With r2SCAN, we obtain for SrV<sub>6</sub>O<sub>16</sub> (space group Amm2, orthorhombic) a calculated k-mesh bandgap (can be wider than the actual bandgap, values under 0.1 eV given as 0) of 0.54 eV.
With PBE+D3(BJ), we obtain for ordered Mg<sub>0.5</sub>Cd<sub>0.5</sub>Te (space group I-42d, tetragonal) a cell volume per atom of 33.5 A^3/atom.
Calculations on marcasite-type OsP2 (space group Pnnm) (+2% uniaxial strain along [100]) with r2SCAN (remark: doubtful) yield a direction-averaged optical dielectric constant of 16.22 and an isotropically averaged refractive index n(λ → ∞) of 4.027.
With PBEsol, we obtain for MnAlF<sub>5</sub> (space group Immm, orthorhombic) a cell volume per atom of 12.1 A^3/atom. Experimentally, MnAlF5 (Cmcm) has a volume of 12.03 Å³/atom (diffraction).
Calculations on TlPb (space group R-3m) with PBE yield a θ<sub>D</sub> from elastic constants of 93.86 K.
Calculations on Ge3PbC4 (space group P3m1) with rev-vdW-DF2 yield a cell volume per atom of 16.8 A^3/atom.
With GW (G0W0@LDA), we obtain for wurtzite ZnO (space group P6<sub>3</sub>mc, hexagonal) (uniaxial [0001] strain of -0.5%) a calculated direct gap E<sub>g</sub>,dir of 2.216 eV. In experiments on unstrained ZnO (hexagonal, P63mc), the band gap is 3.3 eV.
With r2SCAN, we obtain for Ta<sub>3</sub>Si<sub>5</sub> (space group P4/mmm, tetragonal) (5 GPa) an a-axis lattice constant of 3.977 angstrom, a cell length c of 7.341 angstrom, a mass density of 9.772 g/cm3, a mean nearest-neighbour distance of 2.695 angstrom, a shortest Ta–X distance (X in the first shell) of 2.683 angstrom and a maximum distance from Ta to its first-shell neighbors of 2.812 angstrom.
With PBEsol, we obtain for Ta3NbO10 (space group Pm) a ΔH<sub>f</sub> of -2.87 eV atom⁻¹.
Calculations on IrCu (space group Cmmm, orthorhombic) with TPSS yield a cell volume per atom of 13.5 A^3/atom.
Calculations on FeCoNi (space group P3m1, trigonal) with MEAM (force field) yield a cell volume per atom of 11.3 A^3/atom.
Calculations on CuHfTiBi<sub>3</sub> (space group Pmm2, orthorhombic) (fixed CuHfTiSb<sub>3</sub> cell) with PBEsol yield a D(E) averaged from about 0.2 eV below to about 0.2 eV above E<sub>F</sub> of 0.664 states/eV per atom.
Calculations on Ca3AsPO8 (space group R3m) with SevenNet-0 (machine-learned potential) yield a cell volume per atom of 12.5 A^3/atom.
Calculations on L10 CoPt (space group P4/mmm, tetragonal) (spins antiparallel between neighbouring (110) planes) with PBEsol yield a D(E) averaged from about 0.4 eV below to about 0.4 eV above E<sub>F</sub> of 2.085 states/eV per atom, a maximum local spin moment of 0.265 μB and a total energy with respect to the ferromagnetically initialised solution of 260.5 meV per Co atom. Experiment gives CoPt (P4/mmm) an ordered moment of 1.7 μB (for Co, on a powder).
Calculations on SrCdF4 (space group R-3m) with GW (G0W0@PBEsol) yield a calculated E<sub>gap</sub> of 6.99 eV.
With SevenNet-0 (machine-learned potential), we obtain for TiTaCo6 (space group P4/mmm) an elastic modulus C<sub>44</sub> of 93.97 GPa, a VRH Poisson's ratio of 0.363, an isotropic aggregate V<sub>P</sub> of 5.207 km/s, a polycrystalline transverse sound velocity of 2.415 km/s and a θ<sub>D</sub> from elastic constants of 355.5 K.
Calculations on WHfV2O8 (space group Cmmm) (spins ferromagnetic) with vdW-DF yield a D(E) averaged from about 0.4 eV below to about 0.4 eV above E<sub>F</sub> of 0.467 states/eV per atom, a spin polarization near the Fermi level of 77.78 % and a maximum local spin moment of 1.481 μB.
Calculations on InTe (space group P6<sub>3</sub>/mmc, hexagonal) with LDA (remark: without LO-TO splitting) yield a top zone-centre optical mode of 215 1/cm.
With rev-vdW-DF2, we obtain for WVSe<sub>3</sub>Te (space group P3m1, trigonal) a mass density of 7.715 g/cm3, a mean nearest-neighbour distance of 2.553 angstrom, an a-axis lattice constant of 3.371 angstrom, a cell length c of 26.21 angstrom and an average V-site bond length (6 nearest neighbors) of 2.544 angstrom.
Calculations on ScAuZr<sub>2</sub>O<sub>6</sub> (space group I-42m, tetragonal) with PBEsol yield a cell volume per atom of 12.4 A^3/atom.
Calculations on L12 PtNi<sub>3</sub> (fixed PtCu<sub>3</sub> cell) with r2SCAN yield a D(E) averaged from about 0.2 eV below to about 0.2 eV above E<sub>F</sub> of 1.235 states/eV per atom, a Fermi velocity averaged over the Fermi surface of 2.944 10⁵ m/s, a spin polarization near the Fermi level of -74.40 % and a maximum local spin moment of 0.962 μB.
Calculations on ordered Na<sub>0.5</sub>Li<sub>0.5</sub>SbF<sub>6</sub> (space group R-3m, rhombohedral) (+1.6% isotropic strain within the (10-10) plane) with RPBE yield a cell volume per atom of 19.0 A^3/atom.
Calculations on AgCuBr<sub>2</sub> (space group P3m1, trigonal) with PBE yield a calculated E<sub>gap</sub> of 0.45 eV.
With PET-OMat-S (machine-learned potential), we obtain for PtNiGe (space group Pmn2<sub>1</sub>, orthorhombic) (remark: without LO-TO splitting) a top zone-centre optical mode of 298 1/cm.
With SevenNet-0 (machine-learned potential), we obtain for ordered AlP<sub>0.5</sub>Sb<sub>0.5</sub> (space group P-4m2, tetragonal) a cell volume per atom of 24.8 A^3/atom.
Calculations on Li<sub>2</sub>NbBiO<sub>6</sub> (space group R3, rhombohedral) with HSE06@PBE yield a calculated direct gap E<sub>g</sub>,dir of 2.870 eV.
Calculations on LaScNb<sub>2</sub>O<sub>8</sub> (space group C2, monoclinic) with PBE yield an electron band mass of 1.44 mₑ.
With LDA, we obtain for ordered AlSe<sub>0.5</sub>S<sub>0.5</sub> (space group P-6m2, hexagonal) a m<sub>h</sub>* (harmonic average over directions) of 0.456 mₑ.
With HSE03, we obtain for BeSO4 (space group F-43m) a calculated direct gap E<sub>g</sub>,dir of 7.624 eV.
Calculations on LiPbSi (space group P63/mmc) with r2SCAN yield a cell volume per atom of 21.2 A^3/atom.
Calculations on EuSn<sub>3</sub> (space group P4/mmm, tetragonal) with WC yield a D(E) averaged from about 0.4 eV below to about 0.4 eV above E<sub>F</sub> of 0.746 states/eV per atom and a maximum local spin moment of 6.692 μB.
With PET-MAD-S 1.6 (machine-learned potential), we obtain for LiCuIBr (space group P3m1) a ΔH<sub>f</sub> of -1.05 eV atom⁻¹.